compound & space group & system & functional & remark & result & lab value \\
\hline
(100)-oriented ZnScMg2 surface & I4/mmm, no. 139 & film thickness 6.8 Å & SOGGA & - & work function 3.69 eV & - \\
(100)-oriented MnMg3O4 surface & I4/mmm, no. 139 & film thickness 8.5 Å & DFT-HSE06 & not the ground state & electron affinity 1.54 eV & - \\
(010)-oriented NiPdGe2 surface & P2_1/m, no. 11 & film thickness 7.0 Å & DFT (LDA) & doubtful: it includes the strain energy of another functional's geometry & surface energy 1.58 J/m² & - \\
cubic UN & - & - & MACE-MPA-0 (machine-learned potential) & - & bulk modulus 203 GPa & bulk modulus 206 GPa \\
(110)-oriented AlRh2Ta surface & P4/mmm, no. 123 & film thickness 10.2 Å & HSE03 & - & density of states within about 0.2 eV of the Fermi level 0.529 states/eV per atom & - \\
SnHfGe2O8 & C2/m, no. 12 & O-site N (N_O) (next to 1 Ge, 1 Hf and 1 Sn), 1/24 substitution & DFT (LDA) & doubtful: it includes the strain energy of another functional's geometry & substitution energy 5.08 eV & - \\
PtSrBaGe & R3m, no. 160 & - & DFT-PBEsol & - & bulk modulus 22 GPa & - \\
AlCuCr & P4/nmm, no. 129 & Al-site Zn (Zn_Al), 1/8 substitution & DFT-r2SCAN & - & density of states within about 0.4 eV of the Fermi level 0.407 states/eV per atom & - \\
AlKS2 & C2, no. 5 & neutral interstitial K (K_i), 32-atom simulation cell, with respect to the elemental phases & PET-OMat-S (machine-learned potential) & - & formation energy -0.86 eV & - \\
AgNiSO4F & P-1 & - & r2SCAN+rVV10 & - & computed widest gap near the Fermi level 2.554 eV; computed gap between filled and empty levels 2.554 eV & - \\
Sc3Ta2NbC6 & - & (010) film, about 14 Å thick ({11-20} on the underlying hexagonal axes) & DFT-PBEsol & - & work function 3.85 eV & - \\
GeCu2O4 & Fddd, no. 70 & Ge-site P (P_Ge), 1/4 substitution & DFT (LDA) & not the ground state & density of states within about 0.4 eV of the Fermi level 0.545 states/eV per atom; net spin moment of the cell 0.007 μB; largest spin moment on one atom 0.001 μB & - \\